ZrGeO4 (space group I-4m2, no. 119), at 4 GPa by DFT-PBEsol → change in volume -2.100 %
Mo-Cr-Bi compound MoCrBi4 (space group C2, no. 5), +3% uniaxial strain along [001] by PET-OMat-S (machine-learned potential) → energy relative to the unstrained cell 5.329 meV/atom, uniaxial stress, positive in tension 2.182 GPa
indium gallium nitride InGa3N4 (space group P3m1, no. 156) by PW91 → theoretical band gap 0.74 eV [measured: InGa3N4 (alloy, P63mc): band gap = 2.55 eV (film, 105 nm, 295 K, optical transmission)]
cubic Cs3Sb (space group Fm-3m), -1% uniaxial strain along [110] by DFT-r2SCAN → energy relative to the unstrained cell 0.186 meV/atom, uniaxial stress, positive in tension -0.105 GPa